First-principles data

We ran r²SCAN+rVV10 on the (02-21) surface of Pt4Ge3Sb2Te3 [R3] (remark: may be polar) and found that its γ_surf is 1.3 J/m².
Experimentally, GaN (P63mc) has a volume of 11.52 Å³/atom (diffraction). We ran r2SCAN on GaN (gallium mononitride) [R3m] and found that its atomic volume is 11 Å³/atom.
When the Ga2Si3Se2 (10-12) surface [P-3m1] is calculated with r²SCAN+rVV10, the γ_surf is 1.1 J/m².
When the thallium palladium platinum selenide Tl2Pd3PtSe6 [R-3m] is calculated with r2SCAN, the density is 7.97 g/cm^3, the signed distance to the hull of all other phases (positive above) is -13 meV/atom and the cohesive energy of the solid is 3.59 eV/atom.
We ran Boltzmann equation in PET-MAD, on a structure that the potential relaxed and DFT didn't on CsHfON [Pbca] (temperature: 300) and found that its average κL at 300 K (MLIP, BTE) is 0.95 W/mK, its BTE-calculated κ_latt in the direction of easiest heat flow at 300 K (ML interatomic potential) is 1.10 W/mK, its lowest directional lattice thermal conductivity at 300 K from the Boltzmann transport equation with a machine-learning interatomic potential is 0.80 W/mK, its ratio of κL along the most conductive direction to that along the least conductive at 300 K (Boltzmann transport, ML interatomic potential) is 1.37, its mean phonon thermal conductivity κph at 300 K for isotopically pure material (Boltzmann transport, machine-learned force field) is 0.95 W/mK and its average phonon linewidth-to-frequency ratio at 300 K from the Boltzmann transport equation with a machine-learned interatomic potential is 7.73 %.
When the silver magnesium cadmium iodide Ag2Mg5Cd3I18 [P321] is calculated with r²SCAN+rVV10, the modulus of elasticity in shear is 10 GPa and the tensile modulus is 26 GPa.
We ran r2SCAN on the gadolinium gold oxide GdAu3O6 [I4_1/a] and found that its modulus of elasticity in shear is 45 GPa and its tensile modulus is 117 GPa.
We ran HSE06 on the strontium niobium selenide SrNb2Se4 [Pbcm] and found that its atomic volume is 24 Å³/atom.